{"compound": "B2 cobalt aluminide", "space_group": "Pm-3m", "method": "DFT-PBEsol", "bulk modulus B [GPa]": 194, "observed": "bulk modulus = 162 GPa"}
{"compound": "beryllium telluride", "space_group": "F-43m", "system": "under biaxial strain of +1.5% in the (001) plane", "method": "HSE06@PBE", "theoretical smallest direct gap [eV]": 4.330, "observed": "unstrained BeTe (zinc blende, F-43m): smallest direct gap = 4.1 eV (300 K, optical reflection)"}